Simulation summary

* TiSiC2 (P3m1): DFT (PBEsol) elastic Debye temperature θD 684.8 K
* WMo (Cmmm), (010) surface, 6.7 Å film: DFT (PBE) DOS within ~0.2 eV of EF 0.868 states/eV per atom
* HfZrZn (I4mm), (110) surface, 4.5 Å film: DFT (PBE) DOS within ~0.2 eV of EF 1.535 states/eV per atom
* NaIn (Pm-3m): DFT-LDA average volume per atom 24.1 A^3/atom [measured: NaIn (Fd-3m): volume 24.63 Å³/atom (diffraction)]